SnIn3Ag3Sb [Pm], (010) plane strained biaxially by +1.2%; r²SCAN; V/N 24.1 Å³/atom
In2Pt [Fm-3m]; LAK; V/N 23.1 Å³/atom; vs measured: volume 21.37 Å³/atom (diffraction)
InB2P3 [Fmm2]; LDA; V/N 17.7 Å³/atom
rhombohedral barium titanate, ε_[0001] = +1.5%, uniaxial; SevenNet-0 (machine-learned potential); V/N 13.7 Å³/atom; vs measured: unstrained BaTiO3 (R3m): volume 12.85 Å³/atom (diffraction)